DFT results

cadmium pyrotantalate (Cd2Ta2O7) [#227] / PBEsol / density 8.267 g/cm³ / mean distance to the nearest neighbour 2.046 Å / lattice constant a 10.39 Å / mean distance from the Ta site to its 6 nearest neighbours 1.969 Å [observed: a = 10.376 Å (cubic, romeite type)]
B7N2P3As2 [Imm2] / PBEsol / density 3.960 g/cm³ / mean distance to the nearest neighbour 1.857 Å / lattice constant a 3.080 Å / lattice constant b 3.086 Å / lattice constant c 30.57 Å / mean distance from the B site to its first shell of neighbours 1.860 Å
MgCd2ZnS4 [Cm] / r²SCAN / density 3.964 g/cm³ / mean distance to the nearest neighbour 2.416 Å / lattice constant a 13.42 Å / lattice constant b 4.020 Å / lattice constant c 6.980 Å / β of the conventional cell 99.89 °
Hf2NaO6Sc [#25] / PBEsol / density 6.461 g/cm³ / mean distance to the nearest neighbour 2.069 Å / lattice constant a 3.979 Å / lattice constant b 8.159 Å / lattice constant c 4.124 Å / mean distance from the Sc site to its 4 nearest neighbours 2.087 Å
zinc metasilicate (ZnSiO3) [#62] / PBEsol / density 5.647 g/cm³ / mean distance to the nearest neighbour 1.836 Å / lattice constant a 4.919 Å / lattice constant b 7.010 Å / lattice constant c 4.825 Å / shortest distance from Zn to another atom 1.995 Å [observed: ZnSiO3 (amorphous): density 3.86 g/cm³ (glass)]
selenium (Se) [#148] / r²SCAN+D3(BJ) / density 4.807 g/cm³ / mean distance to the nearest neighbour 2.368 Å / lattice constant a 11.25 Å / lattice constant c 4.481 Å / shortest distance from Se to another atom 2.368 Å [observed: density 4.71 g/cm³ (rhombohedral Se6 (cyclohexaselenium), 293 K, X-ray density, X-ray diffraction), a = 11.36, c = 4.43 Å (rhombohedral)]
BaCdMoO8W [#82] / PBEsol / density 6.376 g/cm³ / mean distance to the nearest neighbour 1.904 Å / lattice constant a 5.434 Å / lattice constant c 11.60 Å / mean distance from the Cd site to its 8 nearest neighbours 2.498 Å
ZrVH3 [Cmcm] / PBEsol / density 5.632 g/cm³ / mean distance to the nearest neighbour 1.844 Å / lattice constant a 3.523 Å / lattice constant b 10.93 Å / lattice constant c 4.446 Å / mean distance from the V site to its 4 nearest neighbours 1.786 Å
CsCl-type MnNi / r²SCAN / density 7.576 g/cm³ / mean distance to the nearest neighbour 2.529 Å / lattice constant a 2.920 Å / mean distance from the Mn site to its 8 nearest neighbours 2.529 Å [observed: a = 2.98 Å (diffraction)]
Pb2Si4C3Ge3 [P3m1] / rev-vdW-DF2 / density 6.029 g/cm³ / mean distance to the nearest neighbour 2.155 Å / lattice constant a 3.419 Å / lattice constant c 21.23 Å / mean distance from the Pb site to its first shell of neighbours 2.405 Å
rubidium auride (RbAu) [#221] / PBEsol / density 7.127 g/cm³ / mean distance to the nearest neighbour 3.496 Å / lattice constant a 4.037 Å / mean distance from the Rb site to its 8 nearest neighbours 3.496 Å [observed: density 6.78 g/cm³ (CsCl type), a = 4.105 Å (CsCl type)]
lead dioxide (PbO2) [#136] / PBEsol / density 8.460 g/cm³ / mean distance to the nearest neighbour 1.778 Å / lattice constant a 4.379 Å / lattice constant c 4.897 Å / mean distance from the Pb site to its 6 nearest neighbours 2.490 Å [observed: density 9640 kg/m³, or 9.64 g/cm³ (298 K), a = 4.952, c = 3.386 Å (plattnerite)]
GePdRu [#129] / r²SCAN / density 10.12 g/cm³ / mean distance to the nearest neighbour 2.451 Å / lattice constant a 3.811 Å / lattice constant c 6.329 Å / mean distance from the Ru site to its 12 nearest neighbours 2.723 Å
ordered Sc0.8Al0.2N [#166] / PBE / density 4.209 g/cm³ / mean distance to the nearest neighbour 2.209 Å / lattice constant a 3.142 Å / lattice constant c 38.32 Å / mean distance from the Al site to its 6 nearest neighbours 2.138 Å
BInN4Sc2 [#10] / PBEsol / density 4.469 g/cm³ / mean distance to the nearest neighbour 1.760 Å / lattice constant a 5.355 Å / lattice constant b 3.352 Å / lattice constant c 5.645 Å / β of the conventional cell 95.28 °
CuGeO4Sn2 [#8] / rev-vdW-DF2 / density 6.065 g/cm³ / mean distance to the nearest neighbour 2.025 Å / lattice constant a 4.946 Å / lattice constant b 4.511 Å / lattice constant c 10.95 Å / β of the conventional cell 101.2 °
Ge4N8SiZr [#12] / PBE / density 5.810 g/cm³ / mean distance to the nearest neighbour 1.936 Å / lattice constant a 10.33 Å / lattice constant b 5.917 Å / lattice constant c 5.974 Å / β of the conventional cell 125.2 °
ScYAl2O6 [R3] / PBE / density 4.340 g/cm³ / mean distance to the nearest neighbour 1.961 Å / lattice constant a 5.170 Å / lattice constant c 14.07 Å / mean distance from the Y site to its 6 nearest neighbours 2.301 Å
cubic boron nitride, -2.4% [110] uniaxial strain / PBE / density 3.529 g/cm³ / mean distance to the nearest neighbour 1.549 Å / shortest distance from B to its first shell of neighbours 1.549 Å / longest distance from B to its first shell of neighbours 1.571 Å / mean transverse strain 0.253 % [observed: unstrained BN (cubic, zincblende, F-43m): density 3.48 g/cm³ (theoretical density)]
strontium titanate (SrTiO3) [#74] / PBE / density 4.984 g/cm³ / mean distance to the nearest neighbour 2.106 Å / lattice constant a 5.570 Å / lattice constant b 7.869 Å / lattice constant c 5.580 Å / mean distance from the Ti site to its 6 nearest neighbours 1.974 Å [observed: SrTiO3 (isometric, Pm-3m): density 5.13 g/cm³ (single crystal)]
Ce3In [#221], +0.75% isotropic strain within the (110) plane / PBEsol / density 8.489 g/cm³ / mean distance to the nearest neighbour 3.308 Å / shortest distance from In to its first shell of neighbours 3.308 Å / longest distance from In to its first shell of neighbours 3.345 Å / strain normal to the (110) plane -0.366 %
GeH2O4Pb [#122] / r²SCAN / density 6.161 g/cm³ / mean distance to the nearest neighbour 1.453 Å / lattice constant a 7.390 Å / lattice constant c 6.827 Å / mean distance from the Pb site to its 8 nearest neighbours 2.684 Å
AgIn3 [#187] / PBE / density 7.643 g/cm³ / mean distance to the nearest neighbour 3.089 Å / lattice constant a 3.334 Å / lattice constant c 10.21 Å / mean distance from the In site to its 12 nearest neighbours 3.299 Å
TaGe [P63/mmc] / PBE / density 9.480 g/cm³ / mean distance to the nearest neighbour 2.558 Å / lattice constant a 4.478 Å / lattice constant c 5.116 Å / mean distance from the Ta site to its 4 nearest neighbours 2.572 Å